DFT results

Co3Pt2Pd in P4/mmm, -0.8% uniaxial deformation along [110]; EAM (force field); V/N: 12.9 A^3/atom
Cu4Zn in P-6m2, shear strain of +3.6% between the [0001] and [11-20] directions; GGA-PBE; density of states within about 0.2 eV of the Fermi energy: 0.300 states/eV per atom; E_strained − E_unstrained: 1.131 meV atom⁻¹; shearing stress (τ): 1.040 GPa
HgPbSb2Te5 in P3m1; DFT-LDA; computed band gap: 0.00 eV
La2FeAlO6 in P4/mmm, under an applied pressure of 20 GPa; GGA-PBEsol; total magnetic moment per atom: 0.24 μB per atom
Al2AsP in P3m1, P3m1 order with 17% unlike pairs; DFT-LDA; formation energy per atom: -0.53 eV/atom
cubic LaAlO3 in Pm-3m, +3% biaxial strain in the (110) plane, other dimensions held; HSE06@PBE; computed band gap: 4.86 eV [measured: unstrained LaAlO3 (R-3c): band gap 5.6 eV (single crystal, optical measurement)]
MgHg4S5 in R3m; MACE-MPA-0 (machine-learned potential); isotropic shear modulus μ (Hill approximation): 14.92 GPa; Young's modulus (Voigt–Reuss–Hill average): 40.62 GPa; single-crystal elastic constant C11: 71.11 GPa; single-crystal elastic constant C12: 42.92 GPa; single-crystal elastic constant C13: 32.76 GPa; single-crystal elastic constant C33: 79.07 GPa
Pb2ScTaO6 in Pmm2; r2SCAN+rVV10; electron band mass: 0.33 m_0
Ba3Zr2SnO9 in Pmm2, on the lattice of Ba3Ti2SnO9; GGA-PBEsol (remark: doubtful); hole conductivity effective mass (directional harmonic mean): 1.139 m_0
L12 Fe3Ge; MACE-MPA-0 (machine-learned potential); B_0: 170 GPa
Li2TaPO6 in R3; GGA-PBE; electron band mass: 1.20 m_0
PdAuSn8 in C222; AM05 (remark: doubtful: the k-mesh, or the interpolation on it, may be too coarse); density of states within about 0.2 eV of the Fermi energy: 0.385 states/eV per atom